DFT results

Cd6ZnS7HCl (space group Cm)
functional: r2SCAN+rVV10
elastic shear modulus: 14 GPa
Young's modulus of elasticity: 38 GPa

calcium iridium oxide Ca5Ir3O12 (space group P-62m)
functional: r²SCAN
remark: the magnetic order is undecided
net magnetization: 0.08 μB/atom

BiKTeO6 (space group P312)
functional: r²SCAN
V/N: 16.7 Å^3/atom

silver gold selenide AgAuSe (space group P21/m), (10-1) surface
functional: r²SCAN
γ_surf: 0.21 J m⁻²

Ti3TaN4 (space group Pm-3m)
functional: r2SCAN+rVV10
ΔH_f: -1.81 eV/atom

indium aluminum nitride In3AlN4 (space group I-42m)
functional: HSE
calculated direct gap E_g^dir: 1.51 eV
calculated band gap in the presence of spin-orbit coupling: 1.50 eV

thallium titanium oxide Tl2TiO5 (space group C2/m)
functional: r²SCAN
remark: no self-trapped carrier was found
stabilization energy due to electron self-trapping: 0.00 eV

MgTeO3 (space group P6322)
functional: r2SCAN+rVV10
sliding barrier ΔE_slide: 3.58 meV/Å^2
barrier height for layer gliding (at the higher-barrier gap where there are two): 3.58 meV/Å^2

Ag2YLu4Na3O10 (space group R-3m)
functional: r2SCANh
calculated direct gap E_g^dir: 4.24 eV
D_calc: 7.23 g/cc
energy above the convex hull of competing phases: 10 meV atom⁻¹

Ga2YLaCa2O8 (space group Pmc21)
functional: HSE
calculated direct gap E_g^dir: 5.29 eV

lanthanum cobalt tungsten oxide La4Co3WO12 (space group P21/c)
functional: r2SCAN+U
elastic shear modulus: 59 GPa
Young's modulus of elasticity: 155 GPa

Ni2GeSb (space group Pmmn)
functional: r²SCAN
ΔH_f: -0.23 eV/atom

intermetallic Mg3Pt3Au2Be (space group P-62m)
functional: r²SCAN
bulk modulus B: 137 GPa

manganese arsenide MnAs (space group Fm-3m)
functional: r²SCAN
bulk modulus B: 82 GPa
experiment: MnAs (P63/mmc): bulk modulus 28.8 GPa (single crystal, Reuss value from compliances measured by Dörfler and Bärner)

NiNaAsO4 (space group R-3)
functional: r2SCAN+U+rVV10
bulk modulus B: 82 GPa

VMn6Si11O30 (space group P1)
functional: r2SCAN+U
remark: the magnetic order is undecided
net magnetization: 0.02 μB/atom